Computed values

Q: What does RPA@r2SCAN give for wurtzite BeTe?
A: The E_form is -0.6 eV atom⁻¹.

Task: estimate the HISS result for tetragonal Al4Ag in I4/mmm, #139 (remark: doubtful).
Answer: DOS near EF (about ±0.2 eV) 0.316 states/eV per atom

Task: estimate the DFT-LDA result for CsCl-type PdLi in Pm-3m.
Answer: atomic volume 12 Å³/atom
As measured, PdLi (Pm-3m) has a volume of 13.19 Å³/atom (diffraction).

Task: estimate the DFT (PBEsol) result for Zn3CdIn2P2N8 in P1.
Answer: theoretical E_gap 1.1 eV